DFT results

Sn2SiGe3 in P3m1, no. 156, (0001)-plane biaxial strain: +2% by PET-MAD-S 1.6 (machine-learned potential) -> energy relative to the unstrained cell 7.613 meV/atom, mean in-plane stress, positive in tension 2.262 GPa
MnFe2Pt3 in P2/m, no. 10 by PBEsol -> net magnetic moment 1.77 μB per atom
TiPdZn2 in P4/mmm, no. 123, (100)-plane biaxial strain: +1.6% by PBEsol -> calculated band gap 0.00 eV
BaPbPI in Pmm2, no. 25 by PBE -> volume 48.6 Å³ per atom
Mn2NiSSe2 in P3m1, no. 156 by LDA -> density of states within about 0.2 eV of the Fermi level 0.572 states/eV per atom, spin polarisation near the Fermi level 3.16 %, largest spin moment on one atom 3.682 μB
ordered Ge0.4375Si0.5625 in Pm, no. 6, (010)-plane biaxial strain: -1.2% by PBEsol -> lattice constant a 7.743 Å, lattice constant b 3.947 Å, lattice constant c 11.61 Å, density 3.778 g/cm³, mean distance to the nearest neighbour 2.360 Å, shortest distance from Ge to its first shell of neighbours 2.373 Å
8H-SiC in P63mc, -1.5% uniaxial strain along [11-20] by MACE-MPA-0+D3(BJ) (machine-learned potential) -> energy relative to the unstrained cell 3.021 meV/atom, uniaxial stress, positive in tension -6.280 GPa
Mg5ZnO6 in Cmmm, no. 65, under an applied pressure of 5 GPa by HSE06@PBE -> calculated smallest direct gap 5.957 eV
NiO in P42/mmc by PBE+U -> volume 9.8 Å³ per atom [observed: NiO (Fm-3m): volume 9.12 Å³/atom (diffraction)]
CsW3O9 in P6/mmm, no. 191, under an applied pressure of 10 GPa by PBEsol -> change in volume -4.821 %
WC in R3m, no. 160 by optB88-vdW -> volume 10.7 Å³ per atom [observed: WC (P-6m2): volume 10.38 Å³/atom (300 K, diffraction)]
ordered Ga0.8Al0.2N in R-3m, no. 166 by PBEsol (remark: doubtful) -> hole mass (harmonic mean over directions) 0.696 m_e
V2IrNiSi2 in R3m, no. 160, lattice parameters set to V2CoNiSi2 values by PBE -> density of states within about 0.2 eV of the Fermi level 0.755 states/eV per atom, spin polarisation near the Fermi level 72.67 %, largest spin moment on one atom 0.741 μB
SrFeO2 in P4/mmm, no. 123, spins antiparallel between neighbouring (001) planes by LDA -> density of states within about 0.4 eV of the Fermi level 0.565 states/eV per atom, largest spin moment on one atom 2.097 μB, energy relative to the ferromagnetic start 94.09 meV per Fe atom [observed: SrFeO2 (P4/mmm): ordered moment 3.6 μB (for Fe, 10 K, neutron powder diffraction)]
ordered WS1.75Te0.25 in P3m1, no. 156 by PET-OMAD-S+D3(BJ) (machine-learned potential) -> formation energy -0.88 eV per atom
rhombohedral KNbO3 in R3m, no. 160 by PBEsol -> density 4.663 g/cm³, mean distance to the nearest neighbour 2.072 Å, lattice constant a 5.655 Å, lattice constant c 6.944 Å, mean distance from the K site to its 6 nearest neighbours 2.791 Å [observed: KNbO3 (orthorhombic, Amm2): density 4.621 g/cm³ (single crystal)]
Li2PdCrO4 in C2/m, no. 12 by PBE+U -> net magnetic moment 0.12 μB per atom
ordered BiIn0.5Ga0.5O3 in P-6m2, no. 187 by PBEsol (remark: without LO-TO splitting) -> highest zone-center phonon frequency 663 cm⁻¹
ZrWSi4 in F222, no. 22, lattice parameters set to TiWSi4 values by PBEsol -> mean distance to the nearest neighbour 2.500 Å, mean distance from the Zr site to its 14 nearest neighbours 2.797 Å
tetragonal rutile SnO2 by HSE06@PBE -> calculated band gap 3.01 eV [observed: band gap 3.7 eV (rutile, 0 K)]
MgW in Cmmm, no. 65, (010)-plane biaxial strain: -2% by PBEsol -> density of states within about 0.2 eV of the Fermi level 0.539 states/eV per atom, mean in-plane stress, positive in tension -5.729 GPa
Sn2ZrGeS4Se4 in C2 by PET-OMAD-S (machine-learned potential) -> shear modulus (Hill average) 7.77 GPa, Young's modulus (Hill average) 19.93 GPa, Poisson's ratio (Hill average) 0.282, longitudinal speed of sound in a polycrystal 2.482 km/s, transverse speed of sound in a polycrystal 1.368 km/s, elastic Debye temperature 149.2 K
ordered AlP0.5As0.5 in P-4m2, no. 115, +3.6% [100]/[001] shear strain by PBE -> static dielectric constant 11.0
Pb3ZrSn2O9 in P4/mmm, no. 123, lattice parameters set to Pb3ZrTi2O9 values by PBEsol (remark: doubtful) -> hole mass (harmonic mean over directions) 0.514 m_e